DFT results

Calculations on intermetallic Sr2Co2In (Immm, orthorhombic) (spins alternating (001) planes) with HSE06 (remark: doubtful: the cell isn't fully relaxed) yield a volume of 27 Å³ per atom.
Calculations on CsRbK2Pt2Te4 (C2, monoclinic) (-0.5% biaxial strain in the (010) plane) with r²SCAN yield a volume of 35 Å³ per atom.
With r²SCAN, we obtain for CsLiZrF6 (cesium lithium zirconium fluoride) (P312, trigonal) (-1.5% biaxial strain in the (0001) plane) a volume of 18 Å³ per atom.
Calculations on ZrNbW4Cr2N4 (I4mm, tetragonal) (+2.4% uniaxial strain along [001]) with PBEsol yield a volume of 12 Å³ per atom.
As measured, unstrained PbTe (Fm-3m) has a volume of 33.61 Å³/atom (298 K, diffraction). Calculations on PbTe (lead telluride) (P6_3/mmc, hexagonal) (+1% uniaxial strain along [0001]) with GFN1-xTB (tight binding) yield a volume of 30 Å³ per atom.
With r2SCAN+D3(BJ), we obtain for W3SSe5 (Cm, monoclinic) a volume of 20 Å³ per atom.
Experiment gives Pd5As (C2) a volume of 14.81 Å³/atom (diffraction). With r²SCAN, we obtain for Pd5As (palladium arsenide) (C2/m, monoclinic) a volume of 15 Å³ per atom.
When unstrained InTe (Fm-3m) is measured, the volume is 29.22 Å³/atom (diffraction). Calculations on InTe-II (+1.2% uniaxial strain along [111]) with AM05 yield a volume of 30 Å³ per atom.
With PET-OMat-S (machine-learned potential), we obtain for intermetallic CaPd2Sn2 (I4/mmm, tetragonal) a volume of 24 Å³ per atom.
Calculations on intermetallic ZrCoNiZn (F222, orthorhombic) (+3% biaxial strain in the (110) plane) with PBEsol (remark: doubtful: it relaxed to a cell whose proportions differ from the given one's by over 8%) yield a volume of 14 Å³ per atom.
With HSE06, we obtain for CsB3S5 (P1, triclinic) a volume of 24 Å³ per atom.
Calculations on CAtN (R3m, rhombohedral) with PET-MAD-S 1.6+D3(BJ) (machine-learned potential) yield a volume of 26 Å³ per atom.
Calculations on intermetallic Pd2CuSn4 (R-3m, rhombohedral) (+2% biaxial strain in the (11-20) plane) with r²SCAN yield a volume of 21 Å³ per atom.
With PET-OMat-S (machine-learned potential), we obtain for Cd4Hf3SnO12 (cadmium hafnium tin oxide) (P-1, triclinic) a volume of 13 Å³ per atom.
With r²SCAN, we obtain for intermetallic Fe6CoPt2Ni (P4mm, tetragonal) (at 5 GPa) a volume of 12 Å³ per atom.
With PBEsol, we obtain for MgTi2O4 (Cmcm) (-1.5% biaxial strain in the (001) plane) a volume of 9 Å³ per atom.
Calculations on intermetallic PtNi7 (P-6m2, hexagonal) (+0.5% uniaxial strain along [11-20]) with SevenNet-0 (machine-learned potential) yield a volume of 12 Å³ per atom.
Calculations on C5P4 (R3c) with r2SCAN+D3(BJ) yield a volume of 21 Å³ per atom.
With r2SCAN+SOC, we obtain for intermetallic Ti2RuNiBi2 (I-42d, tetragonal) (+1.6% biaxial strain in the (001) plane) a volume of 20 Å³ per atom.
Calculations on C3H7PO2 (P-1, triclinic) with r2SCAN+D3(BJ) yield a volume of 10 Å³ per atom.
Calculations on La2RuFeSi4 (lanthanum ruthenium iron silicide) (Amm2, orthorhombic) with PBEsol yield a volume of 18 Å³ per atom.
Calculations on CTe2 (Cmce, orthorhombic) (at 1.5 GPa) with LDA yield a volume of 24 Å³ per atom.
Calculations on Pb3Zn2STe4 (R3m, rhombohedral) (at 6 GPa) with PBEsol yield a volume of 25 Å³ per atom.
As measured, BaEr2CoO5 (Immm) has a volume of 13.67 Å³/atom (diffraction). Calculations on BaEr2CoO5 (barium erbium cobalt oxide) (Immm, orthorhombic) with PET-OMat-S (machine-learned potential) yield a volume of 14 Å³ per atom.